We ran DFT (r2SCAN) on CdHfF6 [P4/mmm] (P4/mmm site ordering, fraction of unlike pairs = 67%) and found that its calculated band gap is 5.18 eV. When Cr5PtPdNi3 [Amm2] is calculated with PET-OMat-S (machine-learned potential), the lowest optical phonon at the zone centre (negative if imaginary) is 103.4 cm⁻¹. We ran HSEsol on MnFe2Pt [I-4m2] (at the lattice parameters of MoFe2Pt) and found that its net magnetic moment is 2.65 μB/atom. When 2H-TaS2 [P63/mmc] (-0.5% biaxial strain in the (0001) plane) is calculated with optB88-vdW, the volume is 19.4 Å³/atom. Experimentally, unstrained TaS2 (P63/mmc) has a volume of 19.18 Å³/atom (diffraction). When Mg3HgZn2S6 [P1] (Cm site ordering, fraction of unlike pairs = 33%) is calculated with GW (G0W0 from r2SCAN), the calculated band gap is 3.15 eV. We ran MS2 on ordered W0.5Mo0.5Pt [P4/mmm] and found that its density of states within about 0.2 eV of the Fermi level is 0.740 states/eV per atom and its mean Fermi velocity is 4.546 10⁵ m/s. When NiAl [R-3m] is calculated with LDA (VWN), the density of states within about 0.2 eV of the Fermi level is 0.393 states/eV per atom and the mean Fermi velocity is 6.329 10⁵ m/s. We ran r2SCAN+rVV10 on C14H24N2NiO15P4 [C2/c] (at 4 GPa) (remark: without LO-TO splitting) and found that its highest zone-center phonon frequency is 3488 cm-1. We ran hybrid DFT (HSE06) on Cd3Y4Fe2 [P2/m] (NM calculation) and found that its density of states within about 0.4 eV of the Fermi level is 0.551 states/eV per atom. When La2Ni4Sb2CN [C2/m] (ε_[010] = -1.5%, uniaxial) is calculated with DFT (r2SCAN), the volume is 16.5 Å³/atom. When a free-standing 2D crystal of ScAlCl6 (both in-plane lattice constants changed by +1.5%) is calculated with DFT-PBEsol, the energy relative to the unstrained cell is 2.134 meV/atom and the mean in-plane stress, positive in tension is 0.575 N/m. When EuPt [P63/mmc] is calculated with PET-OMat-S (machine-learned potential), the lowest optical phonon at the zone centre (negative if imaginary) is 82.37 cm⁻¹. We ran DFT-PBEsol on CaAgTeF [P4/nmm] (+0.5% uniaxial strain along [001]) and found that its volume is 20.1 Å³/atom. We ran DFT-PBEsol on ordered Hg0.75Zn0.25Te [R3m] and found that its shear modulus (Hill average) is 15.41 GPa, its Young's modulus (Hill average) is 41.33 GPa, its elastic constant C11 is 66.71 GPa, its elastic constant C12 is 32.62 GPa, its elastic constant C13 is 29.09 GPa and its elastic constant C33 is 75.29 GPa. When ordered CdS0.2Te0.8 [Imm2] is calculated with PET-OMat-S+D3(BJ) (machine-learned potential), the formation energy is -0.41 eV/atom. We ran SevenNet-l3i5 (machine-learned potential) on GdAlH6 [R-3m] and found that its shear modulus (Hill average) is 41.56 GPa, its Young's modulus (Hill average) is 103.7 GPa, its elastic constant C11 is 120.8 GPa, its elastic constant C12 is 37.16 GPa, its elastic constant C13 is 21.18 GPa and its elastic constant C33 is 230.2 GPa. We ran HSE06+D3 on C26H16S2 [P21/c] and found that its calculated band gap is 3.06 eV. When Li5MnPt6 [Immm] ((001)-layered antiferromagnetic order) is calculated with hybrid DFT (HSE06) (remark: doubtful: it includes the strain energy of another functional's geometry), the energy relative to the ferromagnetic start is 7.90 meV per Mn atom. We ran DFT (r2SCAN) on V2N [P42/mnm] and found that its lattice constant a is 4.708 Å, its lattice constant c is 2.857 Å, its density is 6.079 g/cm³ and its mean distance to the nearest neighbour is 1.948 Å. As measured, V2N (P-31m) has a density of 5.99 g/cm³ (specific gravity). We ran DFT (r2SCAN) on Pr2Fe2O3Se2 [I4/mmm] and found that its density of states within about 0.2 eV of the Fermi level is 0.290 states/eV per atom, its spin polarisation near the Fermi level is -62.62 % and its largest spin moment on one atom is 3.291 μB. We ran hybrid DFT (HSE06) on BeCu2GeS4 [Fmm2] and found that its volume is 17.3 Å³/atom. We ran DFT (r2SCAN) on Nb [Pm-3n] and found that its density of states within about 0.2 eV of the Fermi level is 1.357 states/eV per atom. When PdNiPtSi2 [Pmc21] is calculated with DFT-PBEsol, the volume is 13.1 Å³/atom. When CaPbC2O6 [R-3] is calculated with SCAN, the calculated band gap is 4.52 eV.